Computed values

crystal, space group, observed, theory, remark, volume per atom [Å3/atom]
Ti4Pt2SiGe3, Amm2, -, PET-MAD-S 1.6 (machine-learned potential), -, 15.6
trigonal SrSiVBiO8, P3, -, WC, -, 13.3
Sc6MnZnN2, R32, -, MACE-MPA-0 (machine-learned potential), -, 16.9
LuGaO3, R-3c, -, PBEsol, -, 10.7
Ca2RuCoSn4, Pm, -, r²SCAN, -, 21.7
Cd4HgSeTe4, Imm2, -, MACE-MPA-0+D3(BJ) (machine-learned potential), -, 33.9
monoclinic BaAg3Sb2, C2/m, -, r²SCAN, -, 26.1
rhombohedral Nb3Mo3PbGe, R3, -, r²SCAN, -, 17.0
Fe3Pt, I4/mmm, Fe3Pt (Pm-3m): volume 12.97 Å³/atom (diffraction), MACE-MPA-0 (machine-learned potential), doubtful: it relaxed to a cell whose proportions differ from the given one's by over 8%, 13.1
monoclinic CsAlTe2, C2/c, -, PET-MAD-S 1.6 (machine-learned potential), -, 41.7
Rh2B, Pnma, -, MACE-MPA-0 (machine-learned potential), doubtful: it relaxed to a cell whose proportions differ from the given one's by over 8%, 11.5
monoclinic SnGe3S4Se2Te2, Cm, -, rev-vdW-DF2, -, 23.8
rhombohedral Al7P4Sb3, R3, -, PET-MAD-S 1.6 (machine-learned potential), -, 24.0
trigonal Ca2Au6Sb, P-3m1, -, PBEsol, -, 21.2
MoWSi3C5, Cm, -, MACE-MPA-0 (machine-learned potential), -, 11.5
monoclinic V3Si5Ge, C2, -, PET-OMat-S (machine-learned potential), -, 13.1
orthorhombic InGaSSe, Pmn21, -, LDA, -, 22.1
rhombohedral RuCo2PtAl4, R-3m, -, MACE-MPA-0 (machine-learned potential), -, 12.9
NaLiB12C2, Pm, -, PBEsol, -, 7.7
tetragonal MgTi, P4/nmm, -, r2SCAN+rVV10, -, 19.3
tetragonal Pt2Ni, I4/mmm, -, MEAM (force field), -, 13.7
ScGe2, P21/m, -, PET-MAD-S 1.6 (machine-learned potential), -, 18.4
PdAu2Sn4, P-1, -, PET-OMAD-S (machine-learned potential), -, 22.5
cubic NbN, Pm-3m, NbN (Fm-3m): volume 10.50 Å³/atom (diffraction), PBEsol, -, 12.5